Simulation summary

BaCuZn2 (space group Cmcm) (+3% biaxial strain in the (100) plane, other dimensions held) was studied in r2SCAN (remark: doubtful: the average over energy may be far from the value at the Fermi level itself, and can even change the other way), where its near-Fermi-level density of states (DOS, window half-width ≈ 0.2 eV) equals 0.445 states/eV per atom.
Within PBEsol, RbLiCrO4 (space group P31c) is found to have a theoretical band gap Eg of 2.9 eV.
Within PBEsol, Pt2Pd3Si4 (space group P3m1) is found to have a volume per atom of 16 A^3/atom.
beta-indium monoselenide was studied in evGW@r²SCAN, where its theoretical band gap Eg equals 1.5 eV. Experiment gives it a band gap of 1.34 eV (as the energy of the lowest free exciton, at 17 K, by optical absorption, on a single crystal).
CuSnO2 (space group C2/m) (biaxially strained by -1.5% in the (010) plane) was studied in HSE12, where its largest atomic spin magnetic moment equals 0.740 Bohr magnetons.
CrAu6In (space group P4/mmm) (↑↓↑↓ spin stacking of (110) planes) was studied in r2SCAN, where its density equals 15.71 g/cm3 and its avg. NN distance rNN equals 2.899 Å.
Within vdW-DF3-opt2, Ba3Mg2Cu2Bi4 (space group P-3m1) (remark: without LO-TO splitting) is found to have a top zone-centre optical mode of 230 cm-1.
Within LDA, PbZn4S3Se2 (space group C2/m) (remark: doubtful: the gap is so narrow that the bands may be crossed or inverted) is found to have a theoretical Eg^dir of 0.427 eV.
Within HSE06+D3, gamma-GaSe (space group R3m) (at 1.5 GPa) is found to have a unit-cell parameter a of 3.730 Å, a cell length c of 23.58 Å, a density of 5.213 g/cm3, an avg. NN distance rNN of 2.439 Å, a minimum first-shell coordination distance d_min of Se of 2.444 Å and a maximum distance from Se to its first-shell neighbors of 2.445 Å. Experimentally, GaSe (hexagonal, layered) at ambient pressure has a density of 5.03 g/cm³. Experimentally, GaSe (γ, R3m) at ambient pressure has a = 3.755, c = 23.92 Å.
TiNbV2N4 (space group P4/mmm) (biaxially strained by +2% in the (110) plane) was studied in PBEsol, where its theoretical band gap Eg equals 0.0 eV.
Within r2SCAN, Hf3GeN (space group Cmcm) is found to have a near-Fermi-level density of states (DOS, window half-width ≈ 0.2 eV) of 0.378 states/eV per atom.
Mg2Sn2SiO8 (space group C2/m) was studied in PBEsol, where its formation enthalpy equals -2.2 eV atom⁻¹.
low cristobalite (silica) (applied [001]–[100] shear of +2.25%) was studied in mBEEF, where its hole effective mass mh* harmonically averaged over directions equals 1.801 m_e, its elastic strain energy equals 1.841 meV/atom and its τ equals 1.775 GPa.
Within HSEsol, BaCo3Cu2 (space group P6/mmm) is found to have a compression modulus of 80 GPa.
Zn2HfSe4 (space group I-42m) was studied in SevenNet-0 (machine-learned potential), where its compression modulus equals 28 GPa.
Within BEEF-vdW, Mn6NiBi2 (space group P-62m) (remark: not the ground state) is found to have a near-Fermi-level density of states (DOS, window half-width ≈ 0.2 eV) of 0.889 states/eV per atom, an electron spin polarization in an energy window around EF of -48.43 % and a largest atomic spin magnetic moment of 3.751 Bohr magnetons.
TiNb2AlC2 (space group P63/mmc) was studied in r²SCAN+SOC, where its near-Fermi-level density of states (DOS, window half-width ≈ 0.4 eV) equals 0.289 states/eV per atom.
Within PET-MAD-S 1.6 (machine-learned potential), In6PAs2Sb3 (space group P1) is found to have a lowest ω_opt(Γ) (< 0 if imaginary) of 34.19 cm-1.
Cs2NiTeO6 (space group P-3m1) was studied in PBEsol+DMFT, where its max. long-lived d moment (PM state) equals 0.000 Bohr magnetons and its max. d-shell μ_inst equals 1.184 Bohr magnetons.
L10 NiPd was studied in PBEsol, where its volume per atom equals 13 A^3/atom.
Within HISS, ordered Sr3Al0.5Ga0.5O (space group P4/mmm) (P4/mmm configuration, 33% heteroatomic pairs) is found to have a theoretical band gap Eg of 0.0 eV.
Within r2SCAN, ordered ScSb0.5As0.25P0.25 (space group P-3m1) is found to have a density of 4.879 g/cm3, an avg. NN distance rNN of 2.774 Å, a unit-cell parameter a of 3.959 Å, a cell length c of 13.27 Å and a mean first-shell distance at the Sc site of 2.791 Å.
Within PET-OMat-S (machine-learned potential), Mn4PtPdNi2 (space group Cmmm) (under 10 GPa pressure) is found to have a polycrystalline shear modulus in the Voigt-Reuss-Hill approximation of 121.0 GPa, an E_VRH of 294.6 GPa, a Poisson's ratio (Hill) of 0.217, a polycrystalline longitudinal sound velocity of 5.423 km s⁻¹, a shear sound speed (polycrystalline) of 3.259 km s⁻¹ and a Debye temperature from elastic wave velocities of 473.6 K.
Within TASK, ordered Ba0.5Ca0.5SnO3 (space group R32) is found to have a hole effective mass mh* harmonically averaged over directions of 1.826 m_e.
Within HSE06, MnPd2Al4 (space group R-3m) (↑↓↑↓ spin stacking of (0001) planes) is found to have a magnetic moment per atom of 0.0 μB/atom.
Pb5MgSeTe5 (space group P3m1) was studied in LAK, where its me* equals 0.33 m_e.
ordered AlP0.4As0.6 (space group I-4m2) was studied in HSE06, where its theoretical band gap Eg equals 2.1 eV.
FrK2AgAu2Bi2 (space group C2/m) was studied in PET-MAD-S 1.6+D3(BJ) (machine-learned potential), where its volume per atom equals 33 A^3/atom.
trigonal Se (space group P3121) was studied in r²SCAN+D3(BJ), where its volume per atom equals 27 A^3/atom. Experimentally, it has a volume of 27.26 Å³/atom (diffraction).
HfSn2Se6 (space group R-3) (biaxially strained by +2% in the (0001) plane, cell otherwise fixed) was studied in mBEEF, where its theoretical band gap Eg equals 0.5 eV.
Within HSE06, ZrVS3Se (space group Pm) (+0.75% uniaxial deformation along [010]) is found to have a magnetic moment per atom of 0.2 μB/atom.
Within PBEsol, MnHgBr2 (space group C2/m) (lattice parameters set to MnHgCl2 values) is found to have an avg. NN distance rNN of 2.846 Å and a ⟨dNN⟩ (Br site, 3-fold coordination) of 2.609 Å.